Compound; Symmetry; Case; Functional; Remark; Result; experiment
CaSnO₂; #160; -; PBE; -; volume 18 Å³/atom; -
Ti2NbVSi4; Pmmm; -1.5% biaxial strain in the (001) plane; PET-MAD-S 1.6 (machine-learned potential); -; "energy relative to the unstrained cell 3.322 meV/atom; mean in-plane stress, positive in tension -2.490 GPa"; -
GaSn2N; P63/mmc; -; WC; doubtful: the k-mesh, or the interpolation on it, may be too coarse; density of states within about 0.2 eV of the Fermi level 0.385 states/eV per atom; -
Ga3Al4P2As5; Cm; -3% biaxial strain in the (010) plane; PET-OMat-S (machine-learned potential); -; volume 22 Å³/atom; -
Pb2SnO4; P42/mbc; +2.4% biaxial strain in the (100) plane, other dimensions held; PBEsol0; -; theoretical band gap 3.7 eV; -
Mg₃Zn₂S₅; #139; at p = 20 GPa; r²SCAN+rVV10; -; hole mass (harmonic mean over directions) 0.451 m_e; -
CaCu5-type LaNi5; P6/mmm; +0.8% biaxial strain in the (0001) plane; PBEsol; -; "density of states within about 0.2 eV of the Fermi level 1.016 states/eV per atom; spin polarisation near the Fermi level -27.61 %; largest spin moment on one atom 0.353 μB; energy relative to the unstrained cell 1.403 meV/atom; mean in-plane stress, positive in tension 2.090 GPa"; -
B1 sodium bromide; -; -; PBEsol; -; volume 26 Å³/atom; volume 26.64 Å³/atom (diffraction)
GeCo; #221; spin-paired calculation; r2SCAN; doubtful: it includes the strain energy of another functional's geometry; energy relative to the ferromagnetic start 211.2 meV per Co atom; -
Sc₂In; #194; -0.5% (112̄0) biaxial strain; PBEsol; -; theoretical band gap 0.0 eV; -
Sc4YAlN6; C2/m; -; SevenNet-l3i5 (machine-learned potential); -; bulk modulus 190 GPa; -
Al₈P₇N; #160; -; LDA; -; mean electron effective mass 0.34 m_e; -